{"formula": "La3Ni", "sg": "Pnma", "xc": "AM05", "a [Å]": 7.007, "lattice parameter b [Å]": 9.972, "c-axis lattice parameter [Å]": 6.452}
{"formula": "Heusler Co2TiSn", "sg": "Fm-3m", "xc": "BLYP", "ΔE_f [eV per atom]": -0.2, "experimental value": "formation enthalpy -154 kJ/mol (powder, 298 K, high-temperature direct synthesis calorimetry)"}
{"formula": "rutile-type nickel fluoride", "xc": "HSEsol", "Θ_D [K]": 470, "experimental value": "Debye temperature 459 K (single crystal, from elastic constants)"}
{"formula": "fluorite europium(II) fluoride", "xc": "rVV10", "ΔE_f [eV per atom]": -3.9, "experimental value": "formation enthalpy -1188 kJ/mol, or -4.104 eV/atom"}